Calculated properties

formula  symmetry  system  theory  result  experiment
ScIr<sub>3</sub>B  #221  -  r2SCAN+rVV10  magnetization M 0.00 μ_B/atom  -
RbSnBi  #20  -  DFT-r2SCAN  calculated smallest valence-to-conduction band separation at the same k-point 1.21 eV  -
zinc nitride fluoride  #33  -  DFT-r2SCAN  mean atomic volume 16.2 Å³/atom  -
HfZrTa2O9  C2/m  -  DFT-HSE06  calculated band-gap energy 4.55 eV  -
Sr<sub>3</sub>Ga<sub>3</sub>N<sub>5</sub>(100) surface  #2  -  DFT-r2SCAN  surface energy 0.91 J/m^2  -
ZnBe<sub>4</sub>S<sub>5</sub>  #82  temperature: 300  DFT-r2SCAN  phonon thermal conductivity κ<sub>ph</sub> in the direction where it is highest, from the Boltzmann equation with r2SCAN at 300 K 29.50 W/mK; average lattice thermal conductivity κ<sub>L</sub> at 300 K without isotope scattering (Boltzmann transport equation, r2SCAN) 30.55 W/mK; four-phonon (4ph) share of scattering among the phonons responsible for heat transport at 300 K from the Peierls–Boltzmann equation in r2SCAN 3.9 %; phonon mean free path at 50% cumulative lattice thermal conductivity at 300 K (BTE, r2SCAN) 349.6 nm; BTE-calculated LTC along the a axis at 300 K using r2SCAN 29.37 W/mK; lattice contribution to the thermal conductivity along b at 300 K (Boltzmann transport, r2SCAN meta-GGA) 29.37 W/mK  -
TaCrB2  Amm2  -  DFT-PBEsol  shear modulus of elasticity 200 GPa; tensile modulus 491 GPa  -
Y<sub>3</sub>GaN<sub>2</sub>  #194  -  DFT-r2SCAN  K<sub>0</sub> 113 GPa  -
SnBi<sub>8</sub>Se  #79  -  r2SCAN+rVV10  shear modulus of elasticity 17 GPa; tensile modulus 46 GPa  -
orthorhombic CsGaSb4  Pnma  gap: G0W0, wavelength: 589, thickness: 30  r2SCAN+rVV10 with independent particles and G0W0's gap  spread in the absorption edge across light polarizations 0.33 eV; absorption coefficient at 589 nm 5.54 per μm; photovoltaic efficiency limit for an absorber thickness of 30 nm 8.1 %; independent-particle electronic dielectric constant 10.56  -
RuBe<sub>3</sub>(001) surface  #139  -  DFT-r2SCAN  workfunction 3.96 eV  -
cubic magnesium stannide  -  -  DFT-r2SCAN  mean atomic volume 25.8 Å³/atom  volume 25.80 Å³/atom (diffraction)
C2H6B2F2  P-1  -  r2SCAN+D4  D<sub>calc</sub> 1.29 g cm⁻³; formation energy ΔE<sub>cp</sub> relative to the most competing phases 131 meV/atom  -
InPbBi(10-10) surface  #186  -  r2SCAN+rVV10  surface energy 0.50 J/m^2  -
ordered In<sub>0.8</sub>Ga<sub>0.2</sub>N(120) surface  #82  -  DFT-r2SCAN  surface energy 1.59 J/m^2  -
KZn2Sb2  I4/mmm  spin-orbit: if heavy  Ziman's formula (on r2SCAN's electron-phonon coupling, with PBEsol's spin-orbit correction)  phonon-limited TCR at 300 K (r2SCAN, including any SOC correction) 0.340 % per K  -